Calculated properties

optB88-vdW gives an atomically thin sheet of HfZrO4 a mean electron mass of 1.40 m_e. PET-OMAD-S (machine-learned potential) predicts that In2GaAl2PAs4 (space group Cm, monoclinic) has a bulk modulus of 63 GPa. PET-OMat-S (machine-learned potential) predicts that zinc-blende ZnS has a volume of 20.2 Å³/atom. In experiments on it, the volume is 20.51 Å³/atom (diffraction). rev-vdW-DF2 gives a (100)-oriented surface of PbFBr (space group P4/nmm, tetragonal) (t_film = 10.4 Å) (remark: doubtful: it includes the strain energy of another functional's geometry) a surface energy of 0.43 J/m2.